Computed values

* TaMn₂Ga [No. 123], ε_biax = +2.4% in the (001) plane: rMS-RPBEl mean density of states in a window of roughly ±0.2 eV centred on E_F 0.539 states/eV per atom, average Fermi velocity 2.464 10⁵ m/s, spin polarization around the Fermi energy -93.47 %, maximum spin magnetic moment on a single atom 1.233 μ_B, ΔE vs. the undeformed cell 5.652 meV/atom, average in-plane stress (σ_xx + σ_yy)/2 (tensile > 0) 3.733 GPa
* CdAlAsTe [No. 160], in the CdAlSbTe lattice: SevenNet-l3i5 (machine-learned potential) shear modulus (VRH average) 16.69 GPa, aggregate Young's modulus Y (VRH) 40.34 GPa, second-order elastic constant C11 46.56 GPa, second-order elastic constant C12 12.74 GPa, second-order elastic constant C13 8.37 GPa, second-order elastic constant C33 55.81 GPa
* MgZnSSe [No. 186]: GGA-PBEsol average volume per atom 22.5 A^3/atom
* PbCd₂HgSe₄ [No. 39]: HSE calculated bandgap energy 1.47 eV
* CO₂ (carbon dioxide) [No. 136], under an applied pressure of 1 GPa: rVV10 lowest zone-center optical phonon frequency (negative if imaginary) 116.2 1/cm
* AlBiTe [Pnma]: r²SCAN a-axis lattice constant 16.79 angstrom, lattice parameter b 4.228 angstrom, cell parameter along the c axis 5.600 angstrom, density 6.074 g/cm^3, avg. NN distance r_NN 2.711 angstrom
* Pt₄Rh [No. 87]: LAK mean density of states in a window of roughly ±0.2 eV centred on E_F 1.776 states/eV per atom
* Sr₄Cu₄AsPBi₂ [No. 187]: PET-MAD-S 1.6 (machine-learned potential) lowest zone-center optical phonon frequency (negative if imaginary) 37.23 1/cm
* ReSn₃S₆Se₂ [No. 6]: rev-vdW-DF2 mean density of states in a window of roughly ±0.4 eV centred on E_F 0.320 states/eV per atom, spin polarization around the Fermi energy 4.26 %, maximum spin magnetic moment on a single atom 0.679 μ_B
* Mn₃Ge [No. 194], +2.4% axial strain along [11̄00] at fixed cross-section: r²SCAN mean density of states in a window of roughly ±0.2 eV centred on E_F 0.644 states/eV per atom, spin polarization around the Fermi energy -1.32 %, maximum spin magnetic moment on a single atom 2.461 μ_B [expt.: Mn3Ge (P63/mmc): ordered moment 2.2 μB (for Mn, give or take 0.1, at 10 K, by polarised neutron diffraction, on a single crystal)]
* Sc4AlSiNO8 [P21/c]: AK13 calculated bandgap energy 4.25 eV
* MgSiSbAs [I212121]: GGA-PBEsol direction-averaged hole mass m_h (harmonic mean) 0.163 m₀